Compound, Space group, Case, Theory, Remark, Computed band gap [eV], lab value
NdCrO4, I41/amd, -, PBE0, 4f levels left out, 3.0, -
YIrO4, P21/c, -, DFT (r2SCAN), -, 0.5, -
Be32TeSe31, P-43m, -, DFT (r2SCAN), -, 3.0, -
ordered Sc1.5Al0.5N, No. 194, -, hybrid DFT (HSE06), -, 0.0, -
ordered In0.5Al0.5N, No. 33, -, HSEsol, -, 2.9, "In0.5Al0.5N (alloy, wurtzite, P63mc): optical gap 2.56 eV (film, sputtered on sapphire, degenerate n-type 10^20-10^21 cm-3, Burstein-Moss shifted)"
GeI2Cl, No. 12, -, G0W0 with spin-orbit coupling, -, 3.9, -
Ba8CuZn7As8F8, No. 119, -, r2SCANh, -, 0.0, -
inverse spinel Zn2SnO4, No. 74, start: r²SCAN, GW (G0W0 from r2SCAN), -, 3.3, -
CuPd(CN)4, No. 63, -, hybrid DFT (HSE06), -, 3.9, -
Sm3ErO6, No. 206, -, DFT (r2SCAN), 4f levels left out, 4.1, -
Be31FeO32, Fmm2, -, r2SCAN0, -, 5.7, -
hexagonal YGaO3, P63cm, -, hybrid DFT (HSE06), -, 4.8, -
AlCl3, No. 12, -, DD-RSH-CAM, -, 8.8, -
Na2ZnBr4, No. 62, -, hybrid DFT (HSE06), -, 5.1, -
Ca5Ga2As6, No. 55, -, hybrid DFT (HSE06), -, 0.7, -
clinoenstatite (MgSiO3), P21/c, -, hybrid DFT (HSE06), -, 6.7, "MgSiO3 (enstatite, Pbca): band gap 8.8 eV (300 K, normal-incidence specular reflectance)"
Y2Mo2C3, No. 12, -, DFT (PBEsol), -, 0.0, -
La3SbN2, No. 59, -, hybrid DFT (HSE06), -, 0.2, -
Sr2BN2F, Pnma, -, hybrid DFT (HSE06), -, 3.7, -
PbMg8Hg8Zn15Se32, P-4, -, HSEsol, -, 1.3, -
Mg2IrGa3, No. 194, -, DFT (r2SCAN), -, 0.0, -
MgTe, No. 216, spin-unpolarized, r2SCAN+rVV10, -, 3.1, MgTe (F-43m): band gap 3.6 eV
Pr2NBr2Cl, No. 72, -, hybrid DFT (HSE06), 4f levels left out, 4.1, -
Ag9Ge2O8(NO3), P1, -, an optimally tuned hybrid with spin-orbit coupling, -, 2.2, -